DFT results

* In5P3As2 (R3m): SevenNet-l3i5 (machine-learned potential) (remark: without LO-TO splitting) maximum zone-center phonon frequency (no LO-TO splitting) 329 cm-1
* KLaTi2O6 (Pmm2): GGA-PBE (remark: without LO-TO splitting) maximum zone-center phonon frequency (no LO-TO splitting) 708 cm-1
* hcp Au (P6_3/mmc), +0.8% biaxial strain parallel to (11-20): PBE+D3 (remark: without LO-TO splitting) maximum zone-center phonon frequency (no LO-TO splitting) 144 cm-1
* CuAlSn2O6 (R3): MACE-MPA-0 (machine-learned potential) (remark: without LO-TO splitting) maximum zone-center phonon frequency (no LO-TO splitting) 612 cm-1
* Sn2SeTe (R-3m): PET-OMat-S (machine-learned potential) (remark: without LO-TO splitting) maximum zone-center phonon frequency (no LO-TO splitting) 117 cm-1
* GeSi7 (Cm), P = 1.5 GPa: GGA-PBEsol (remark: without LO-TO splitting) maximum zone-center phonon frequency (no LO-TO splitting) 509 cm-1
* SnZnSeTe (P3m1): PET-MAD-S 1.6 (machine-learned potential) (remark: without LO-TO splitting) maximum zone-center phonon frequency (no LO-TO splitting) 196 cm-1
* rock-salt AgCl, +1% biaxial strain parallel to (001): LDA (remark: without LO-TO splitting) maximum zone-center phonon frequency (no LO-TO splitting) 148 cm-1; vs measured: unstrained AgCl (Fm-3m): highest zone-centre phonon = 105 cm⁻¹ (290 K, far-infrared reflection)
* α-LiFeO2-type LiInO2: GGA-PBE (remark: without LO-TO splitting) maximum zone-center phonon frequency (no LO-TO splitting) 525 cm-1
* cubic perovskite KMgH3, +0.75% biaxial strain parallel to (001): GGA-PBE (remark: without LO-TO splitting) maximum zone-center phonon frequency (no LO-TO splitting) 1173 cm-1
* InAl2NAs2 (I-4m2): LDA (remark: without LO-TO splitting) maximum zone-center phonon frequency (no LO-TO splitting) 442 cm-1
* CsNaF2 (P4/mmm): GGA-PBE (remark: without LO-TO splitting) maximum zone-center phonon frequency (no LO-TO splitting) 242 cm-1